* CoK<sub>2</sub>Te<sub>2</sub> in Ibam, spins ferromagnetic: r²SCAN calculated energy band gap 0.36 eV
* InBa<sub>2</sub>AsP in P2<sub>1</sub>/m, at 0.5 GPa: PBEsol calculated energy band gap 0.00 eV
* GeSi2O6 in C222, +0.8% biaxial strain in the (001) plane: HSE06@PBE calculated smallest valence-to-conduction band gap at the same k-point 6.711 eV
* Ir<sub>2</sub>MnMo in P4/mmm: PBEsol crystallographic density D<sub>x</sub> 16.35 g/cm³, average distance from each atom to its closest neighbor 2.676 Å, lattice parameter a 3.797 Å, unit-cell parameter c 3.772 Å, ⟨d⟩ from the Mo site to its 12 NNs 2.679 Å
* LaAlS3 in R-3c, -1.5% uniaxial strain along [1-100]: HSE06 E<sub>strain</sub> 0.529 meV per atom, uniaxial stress (tension positive) -0.882 GPa
* AlCdPS in R3m: OFR2 hole effective mass m<sub>h</sub>* harmonically averaged over directions 0.362 mₑ
* eta-AuSn4 in Ccce: r²SCAN lattice parameter a 6.492 Å, lattice parameter b 12.04 Å, unit-cell parameter c 6.536 Å, crystallographic density D<sub>x</sub> 8.737 g/cm³, average distance from each atom to its closest neighbor 2.892 Å, minimum first-shell distance around Sn 2.892 Å; vs experiment: a = 6.516 Å (298 K, Bond X-ray diffractometry, on the paper's own axes); AuSn4 (Aea2): density = 8.931 g/cm³ (297.8 K, specific gravity of alloy at this composition)
* Al<sub>3</sub>Zn<sub>2</sub>AuY<sub>3</sub> in P-62m: SevenNet-l3i5 (machine-learned potential) formation energy -0.57 eV atom⁻¹
* In<sub>2</sub>CuNi<sub>2</sub> in P3m1, on the lattice of Ni2AgIn2: PBEsol density of states N(E) averaged over approximately E<sub>F</sub> ± 0.2 eV 0.616 states/eV per atom
* Mn<sub>7</sub>Ge in Fm-3m: PBEsol (remark: doubtful) formation energy -0.01 eV atom⁻¹
* Ba<sub>3</sub>OS<sub>2</sub> in P-3m1, P3m1 order with 33% unlike pairs: r2SCAN+D3(BJ)-ATM atomic volume 28.3 Å³/atom
* ZnAu<sub>4</sub>Zr<sub>2</sub>Y in R-3m, on the lattice of YZr2Rh4Zn: PBEsol density of states N(E) averaged over approximately E<sub>F</sub> ± 0.2 eV 0.619 states/eV per atom
* Mg<sub>3</sub>Au<sub>4</sub>Mn in I4/mmm, +2.25% biaxial strain in the (001) plane, other dimensions held: PBEsol density of states N(E) averaged over approximately E<sub>F</sub> ± 0.2 eV 0.351 states/eV per atom, spin polarization around the Fermi energy -15.00 %, maximum spin magnetic moment on a single atom 3.880 μ_B, mean in-plane normal stress in the tension-positive convention 4.345 GPa
* FePdOTe in Pmmn, spins parallel: optB86b-vdW atomic volume 15.9 Å³/atom
* In<sub>4</sub>Sb<sub>2</sub>Se<sub>9</sub> in Cm, on the lattice of Bi4Sb2Se9: LDA (remark: doubtful: the gap is so narrow that the bands may be crossed or inverted) calculated smallest valence-to-conduction band gap at the same k-point 0.533 eV
* Si3Ge5 in P-43m: PET-OMat-S (machine-learned potential) (remark: without LO-TO splitting) ω<sub>max</sub>(Γ) 391 cm-1
* CoAgS<sub>2</sub> in P6<sub>3</sub>/mmc: PBEsol atomic volume 16.5 Å³/atom
* PtIrScCa in Amm2: PBEsol formation energy -0.62 eV atom⁻¹
* BeZn<sub>3</sub>N<sub>2</sub>O in P4/mmm: HSE06 formation energy -0.41 eV atom⁻¹
* GaCuBeSe<sub>3</sub> in Cc: r²SCAN atomic volume 20.2 Å³/atom
* Bi2FeAlO6 in P4/mmm: r²SCAN density of states N(E) averaged over approximately E<sub>F</sub> ± 0.2 eV 0.025 states/eV per atom, spin polarization around the Fermi energy 72.94 %, maximum spin magnetic moment on a single atom 4.144 μ_B
* Nb3Ru5Ni4 in Pmmm, -3% biaxial strain in the (100) plane: HISS calculated energy band gap 0.00 eV
* ZrTe2 in R-3m: LDA elastic stiffness constant C<sub>13</sub> 16.56 GPa, elastic stiffness constant C<sub>33</sub> 48.05 GPa, elastic stiffness constant C<sub>44</sub> 5.32 GPa, VRH Poisson's ratio 0.315
* Al5P4Sb in R3m: rMS-RPBEl calculated energy band gap 0.16 eV
* Ga<sub>12</sub>AuPtSr<sub>2</sub> in I4/mmm, +2% biaxial strain in the (100) plane: LDA density of states N(E) averaged over approximately E<sub>F</sub> ± 0.4 eV 0.299 states/eV per atom
* ScK<sub>2</sub>H<sub>5</sub> in P4/mmm: PBEsol elastic stiffness constant C<sub>13</sub> 5.33 GPa, elastic stiffness constant C<sub>33</sub> 63.58 GPa, elastic stiffness constant C<sub>44</sub> 6.66 GPa, VRH Poisson's ratio 0.251, longitudinal wave speed c<sub>L</sub> in a polycrystal 4.446 km/s, aggregate shear-wave velocity V<sub>S</sub> 2.562 km/s
* CdHgZn2S4 in P1: Stillinger-Weber (force field) aggregate shear-wave velocity V<sub>S</sub> 2.346 km/s, Debye characteristic temperature from elastic data 278.3 K
* CuCaO<sub>2</sub> in Cmmm, +0.5% uniaxial strain along [001]: HSE06 atomic volume 11.8 Å³/atom
* scheelite-type WSrO<sub>4</sub>, +3% uniaxial strain along [110], other dimensions held: mBJ hole effective mass m<sub>h</sub>* harmonically averaged over directions 3.323 mₑ
* rhombohedral BN, at 3 GPa: BEEF-vdW (remark: doubtful) hole effective mass m<sub>h</sub>* harmonically averaged over directions 0.959 mₑ
* Ga<sub>2</sub>Cu<sub>3</sub>Ni<sub>3</sub> in Pmmm: HSE06 density of states N(E) averaged over approximately E<sub>F</sub> ± 0.2 eV 0.186 states/eV per atom, G<sub>VRH</sub> 70.11 GPa, Young's modulus (Voigt–Reuss–Hill average) 183.4 GPa, VRH Poisson's ratio 0.308, longitudinal wave speed c<sub>L</sub> in a polycrystal 5.310 km/s, aggregate shear-wave velocity V<sub>S</sub> 2.797 km/s
* WGaF6 in F-43m: WC atomic volume 17.4 Å³/atom